1. rhombohedral ordered Sn$_{0.5}$Si$_{0.5}$C (space group #160): rev-vdW-DF2 volume per atom 13.8 A^3/atom
2. trigonal Pt₂V₂Se₅Te₃ (space group P3m1, trigonal), spins ferromagnetic: LDA magnetic moment 0.21 μB per atom
3. rhombohedral CoPd (space group #166), at 12 GPa: PBEsol DOS near E$_F$ (about ±0.2 eV) 1.019 states/eV per atom, average band velocity magnitude at E$_F$ 3.759 10⁵ m/s, spin polarization near the Fermi level -72.32 %, max. atomic spin moment m$_s$ 1.839 Bohr magnetons, magneto-crystalline anisotropy energy per atom (positive values indicate an easy axis) 0.125 meV/atom, volumetric magnetocrystalline anisotropy K$_{mc}$ (positive for easy axis, negative for easy plane) 1.655 MJ/m³; vs measured: CoPd (alloy, Fm-3m) at ambient pressure: ordered moment = 2 μB (for Co, neutron diffuse scattering)
4. trigonal Cd$_3$Hg$_3$S$_2$Te$_4$ (space group #156): PET-OMat-S (machine-learned potential) elastic stiffness constant C$_{44}$ 11.64 GPa, isotropic Poisson ratio (VRH) 0.345, longitudinal wave velocity of the polycrystalline aggregate 2.951 km s⁻¹, v$_t$ (polycrystal) 1.437 km s⁻¹, θ$_D$ from elastic constants 149.6 K